Computed values

InGa2AlO6 [R3], R3 order with 42% unlike pairs by DFT-PBE → cell parameter a 5.143 Å, cell length c 13.65 Å, calculated density 6.009 g/cm³, mean distance to the closest neighbouring atom 1.953 Å
Be3MnAu3Li intermetallic [R3] by DFT-PBE (remark: doubtful: it includes the strain energy of another functional's geometry) → E_f -0.1 eV atom⁻¹
strontium lead chloride (SrPbCl4) [R-3m], under uniaxial strain of +4.5% in the [11-20] direction by DFT-PBE → mean atomic volume 30 Å³ per atom
cubic perovskite CsGeBr3 by DFT-PBEsol → elastic stiffness constant C44 10.65 GPa, Hill-averaged Poisson ratio 0.266, polycrystalline longitudinal sound velocity 3.196 km/s, shear sound speed (polycrystalline) 1.805 km/s, Debye temperature (elastic) 187.1 K
B2 YRh, under 2 GPa by DFT-PBE → mean atomic volume 20 Å³ per atom [observed: YRh (Pm-3m) at ambient pressure: volume = 19.77 Å³/atom (diffraction)]
alpha-Ti3C2Si, -0.8% (0001) biaxial strain by DFT-PBE → mean atomic volume 12 Å³ per atom [observed: unstrained Ti3C2Si (P63/mmc): volume = 12.06 Å³/atom (diffraction)]
lutetium gallium aluminum oxide (LuGa2AlO6) [R3] by DFT-PBE → electron effective mass m* 0.30 mₑ
SnSSe, free-standing 2D crystal, biaxial strain ε_∥ = +1% by DFT-PBEsol → electron affinity (EA) 5.4 eV